Task: estimate the MS2 result for tetragonal Li2PbGeS4 in I-42m.
Answer: lattice parameter a 6.495 Å and lattice parameter c 7.795 Å
Measurements on it find a = 6.522, c = 7.76 Å.

Q: What does r²SCANh give for filled skutterudite PrRu4P12?
A: The formation energy per atom is -0.80 eV atom⁻¹.

Q: What does r²SCAN+rVV10 give for orthorhombic SrPbO3 in Pnma?
A: The volume is 14.6 Å3/atom.
In experiments on SrPbO3 (Pnma), the volume is 14.54 Å³/atom (diffraction).

Task: estimate the PBE0 result for Ba2ZnWO6 in Fm-3m.
Answer: static dielectric constant 35.6
Experimentally, it has a static permittivity of 28.1 (ceramic, at 8 GHz, sintered at 1340 C).